Cu2CdGeS4 in I-42m / PET-OMat-S+D3(BJ) (machine-learned potential) (remark: without LO-TO splitting) / highest Γ-point phonon frequency 376 1/cm; vs experimental value: Cu2CdGeS4 (Pmn21): highest zone-centre phonon 388 cm⁻¹ (powder, 295 K, micro-Raman)
VTi<sub>2</sub>Hf<sub>2</sub>N<sub>5</sub> in R-3m, no. 166, neutral vacancy on the vanadium sublattice, supercell of 40 atoms / DFT-PBEsol / electronic density of states near the Fermi level (within about 0.4 eV) 0.409 states/eV per atom
BiSrBaF<sub>2</sub>(100) in I4mm, no. 107, thickness t = 6.2 Å / DFT (LDA) (remark: doubtful) / electronic density of states near the Fermi level (within about 0.2 eV) 0.333 states/eV per atom
ordered Ga<sub>0.2</sub>Al<sub>0.8</sub>P<sub>0.8</sub>As<sub>0.2</sub>(010) in Cm, no. 8, thickness t = 3.9 Å / TM / ionization potential 5.92 eV
Pt<sub>2</sub>BaAs<sub>2</sub>(100) in I4/mmm, no. 139, thickness t = 8.9 Å / DFT (LDA) (remark: doubtful: it includes the strain energy of another functional's geometry) / surface formation energy 1.18 J m⁻²
Sr3BeN2O in P4/mmm, Ga substituting for Be, 1 in 4 / DFT-PBEsol / substitutional energy 1.95 eV
RbLiSnF6 in P312, neutral F vacancy, 27-atom cell, from the pure elements / DFT-HSE06 / formation enthalpy 4.80 eV
Ce<sub>2</sub>S<sub>3</sub>O in Pn-3m, no. 224 / DFT-r2SCAN / orientationally averaged effective hole mass (harmonic average) 0.920 m₀
TlMgCsF<sub>4</sub> in I4mm, no. 107, neutral Tl on the Cs site, relative to the pure elements, supercell of 35 atoms / vdW-DF2 / formation enthalpy 1.98 eV
Mg2Zn3S4Te in Cm, neutral Cu interstitial, 30-atom cell, from the pure elements / DFT-PBEsol / formation enthalpy 1.63 eV
SbAt<sub>3</sub> in R-3, no. 148, freestanding sheet, 2 layers thick / HSE06+D3(BJ) / conduction band minimum below the vacuum level 4.09 eV
AuPd<sub>2</sub>Ca<sub>4</sub> in R-3m, no. 166, neutral Au on the Pd site, relative to the pure elements, supercell of 28 atoms / DFT-r2SCAN / formation enthalpy -0.31 eV